DFT results

When LiMg2AlTe4 (space group Pc) is calculated with HSEsol, the V/N is 31.1 Å3/atom. We ran r²SCAN+rVV10 on PaOClF2 (space group Pnma) and found that its V/N is 19.2 Å3/atom. When Fe2VAl (space group Fm-3m) is calculated with PBEsol, the V/N is 11.2 Å3/atom. We ran r²SCAN+rVV10 on CsH (space group P63/mmc) and found that its V/N is 31.0 Å3/atom. Experimentally, CsH (Fm-3m) has a volume of 32.40 Å³/atom (diffraction). We ran rev-vdW-DF2 on AcOCl (space group P4/nmm) and found that its V/N is 21.3 Å3/atom. Experimentally, AcOCl (P4/nmm) has a volume of 21.31 Å³/atom (diffraction). When LiMnGaF7 (space group Cc) is calculated with r²SCAN+U, the V/N is 10.9 Å3/atom. We ran r²SCAN+rVV10 on tetragonal TlSe (space group I4/mcm) and found that its V/N is 28.3 Å3/atom. Experiment gives it a volume of 28.02 Å³/atom (diffraction). When TlCu2Te2 (space group I4/mmm) is calculated with r²SCAN, the V/N is 25.0 Å3/atom. We ran PBE on LuCoS (space group F-43m) and found that its V/N is 16.2 Å3/atom. When PNH3Cl3 (space group Cm) is calculated with r²SCAN, the V/N is 19.0 Å3/atom. We ran r²SCAN+rVV10 on RbFeSeBr2 (space group Pbcm) and found that its V/N is 31.9 Å3/atom. When MgMn2B2 (space group P4/mbm) is calculated with r²SCAN, the V/N is 10.5 Å3/atom. When Na2NiScO4 (space group P-1) is calculated with r²SCAN+U, the V/N is 10.8 Å3/atom. We ran PBE on Al4SiC4 (space group P63mc) and found that its V/N is 11.4 Å3/atom. In experiments on Al4SiC4 (P63mc), the volume is 11.20 Å³/atom (298 K, diffraction). When Sc2Ti2B5C (space group P-3m1) is calculated with r²SCAN, the V/N is 10.3 Å3/atom. We ran PBE on W2IrB2 (space group Immm) and found that its V/N is 11.5 Å3/atom.